At the PBE level, epsilon-FeSi (P213) shows a bulk modulus of 218 GPa. Experiment gives it a bulk modulus of 172 GPa (B20, powder, X-ray diffraction in multianvil apparatus). According to PET-OMat-S+D3(BJ) (machine-learned potential), zinc-blende InSb (F-43m) has a bulk modulus of 39 GPa. As measured, it has a bulk modulus of 46.2 GPa.